DFT results

Task: estimate the MACE-MPA-0 (machine-learned potential) result for face-centered cubic yttrium.
Answer: bulk modulus 42 GPa
Measurements on Y (hexagonal, P63/mmc) find a bulk modulus of 41.2 GPa.

Q: What does vdW-DF2 give for alpha-cesium lead iodide?
A: The volume is 54.7 Å³ per atom.
Experiment gives CsPbI3 (Pnma) a volume of 44.39 Å³/atom (293 K, diffraction).

Task: estimate the vdW-DF2 result for Nb1 S8 V1 W2 (P3m1, no. 156) (+1.5% biaxial strain in the (0001) plane).
Answer: net magnetic moment 0.07 μB per atom

Task: estimate the SevenNet-0 (machine-learned potential) result for Bi1 Cu1 Te2 (R-3m, no. 166).
Answer: shear modulus (Hill average) 13.07 GPa, Young's modulus (Hill average) 36.41 GPa, elastic constant C11 65.29 GPa, elastic constant C12 49.55 GPa, elastic constant C13 47.26 GPa and elastic constant C33 94.70 GPa

Q: What does GGA-PBE give for Mg1 O2 Zn1 (P-6m2, no. 187) (-1.5% biaxial strain in the (10-10) plane)?
A: The calculated smallest direct gap is 2.056 eV.
Experimentally, Mg1 O2 Zn1 (alloy, P63mc) has a band gap of 4.5 eV (film).

Q: What does optB88-vdW give for Ag1 Au1 Cu2 Sn2 (I4mm, no. 107) (+1% biaxial strain in the (100) plane)?
A: The density of states within about 0.2 eV of the Fermi level is 0.340 states/eV per atom.

Task: estimate the LDA result for Hf1 O6 Sn1 Sr2 (I4/m, no. 87) (+1% uniaxial strain along [110]).
Answer: volume 13.0 Å³ per atom

Q: What does rSCAN give for Au1 H1 (P63mc, no. 186)?
A: The density of states within about 0.2 eV of the Fermi level is 0.110 states/eV per atom.

Task: estimate the GGA-PBEsol result for C6 Ta2 Ti2 V1 Zr1 (P3m1, no. 156).
Answer: lattice constant a 3.107 Å, lattice constant c 15.13 Å, density 8.821 g/cm³, mean distance to the nearest neighbour 2.175 Å, shortest distance from Ti to its first shell of neighbours 2.155 Å and longest distance from Ti to its first shell of neighbours 2.195 Å

Task: estimate the PET-OMat-S (machine-learned potential) result for B27 titanium monosilicide (+1% uniaxial strain along [010]).
Answer: volume 15.0 Å³ per atom

Task: estimate the GGA-PBEsol result for anatase TiO2 (I41/amd).
Answer: bulk modulus 192 GPa
When it is measured, the bulk modulus is 179 GPa (anatase, isothermal, high-pressure compression).

Q: What does SCAN give for δ-WN (P-6m2) (-1% biaxial strain in the (11-20) plane)?
A: The density of states within about 0.2 eV of the Fermi level is 0.465 states/eV per atom, the mean Fermi velocity is 7.612 10⁵ m/s, the energy relative to the unstrained cell is 5.408 meV/atom and the mean in-plane stress, positive in tension is -8.464 GPa.

Task: estimate the r²SCAN result for tetragonal hafnium oxide (+2% biaxial strain in the (001) plane).
Answer: lowest optical phonon at the zone centre (negative if imaginary) -52.05 cm⁻¹

Q: What does r²SCAN give for Ba1 O6 Pb1 Sr1 Ti1 (Pmm2, no. 25) (+2.4% biaxial strain in the (001) plane, other dimensions held)?
A: The mean electron effective mass is 0.50 electron masses.

Q: What does GGA-PBEsol give for Cs1 La1 Te2 (R-3m, no. 166) (remark: without LO-TO splitting)?
A: The highest zone-center phonon frequency is 140 cm⁻¹.

Task: estimate the SCAN result for Ga1 O6 Sc3 (R3, no. 146) (+0.5% biaxial strain in the (0001) plane).
Answer: calculated band gap 4.82 eV